* Ti5Ru6Sb (Immm): SevenNet-l3i5 (machine-learned potential) mean atomic volume 15 Å3/atom
* orthorhombic BiGaO₃ (Pmc2₁): r²SCAN+rVV10 mean atomic volume 13 Å3/atom
* monoclinic Ta₂WMo₈ (C2/m): r²SCAN mean atomic volume 16 Å3/atom
* YFeF6 (Fm-3m): PET-OMat-S (machine-learned potential) mean atomic volume 18 Å3/atom
* monoclinic HfTi₂MoN₄ (P2/m): PET-OMat-S (machine-learned potential) mean atomic volume 10 Å3/atom
* AgCuGa2Se4 (Amm2): r²SCAN mean atomic volume 23 Å3/atom
* Ba3SrTa2O9 (P-3m1): OFR2 mean atomic volume 15 Å3/atom [lab value: Ba3SrTa2O9 (P63/mmc): volume = 16.34 Å³/atom (diffraction)]
* orthorhombic PtCoRh₄Al₆ (Amm2): GGA-PBEsol mean atomic volume 13 Å3/atom
* monoclinic Zr₃Co₂Ga₄ (C2/m): r²SCAN mean atomic volume 16 Å3/atom
* hexagonal LaGdCd₆ (P6̄m2): GGA-PBEsol mean atomic volume 24 Å3/atom
* CaAuGa (Imm2): PET-OMat-S (machine-learned potential) mean atomic volume 22 Å3/atom [lab value: CaAuGa (Pnma): volume = 21.31 Å³/atom (diffraction)]
* cubic SnPo (F4̄3m): GGA-PBEsol mean atomic volume 47 Å3/atom
* monoclinic TiTa₂Si₂Ge₄ (C2): GGA-PBEsol mean atomic volume 15 Å3/atom
* orthorhombic MnFe₂Co₂ (Fmmm): MEAM (force field) mean atomic volume 12 Å3/atom
* orthorhombic U₂CoPtSn (Pmc2₁): SevenNet-0 (machine-learned potential) (remark: doubtful: it relaxed to a cell whose proportions differ from the given one's by over 8%) mean atomic volume 20 Å3/atom
* Na9Ta2VTe12 (P3m1): r²SCAN mean atomic volume 32 Å3/atom
* tetragonal InGa₂Al₂P₅ (I4̄m2): PET-OMAD-S (machine-learned potential) mean atomic volume 21 Å3/atom
* W6S8Te3Se (Cm): rev-vdW-DF2 mean atomic volume 20 Å3/atom
* hexagonal TaWC₂ (P6̄m2): PET-MAD-S 1.6 (machine-learned potential) mean atomic volume 11 Å3/atom
* Co3Cu (R-3m): MEAM (force field) mean atomic volume 11 Å3/atom
* trigonal LaGa₂Ge₂ (P3̄m1): PET-OMat-S (machine-learned potential) mean atomic volume 23 Å3/atom
* tetragonal Ti₂TaSb (P4/mmm): SevenNet-0 (machine-learned potential) mean atomic volume 19 Å3/atom
* V (Im-3m): WC mean atomic volume 13 Å3/atom [lab value: volume = 13.85 Å³/atom (300 K, diffraction)]
* tetragonal Sc₂ZrPd (P4/mmm): GGA-PBEsol mean atomic volume 20 Å3/atom